First-principles data

DFT (PBE) predicts that monoclinic RbBiGeS4 (P2_1/c, No. 14) has an enthalpy of formation of -0.6 eV per atom.
r2SCAN meta-GGA predicts that vacancy-ordered double perovskite cesium hexabromotellurate(IV) (Fm-3m, No. 225) has a lattice parameter along the a axis of 11.063 Å. Experiment gives Cs2TeBr6 (Fm-3m) a = 10.869 Å (powder, synchrotron X-ray diffraction).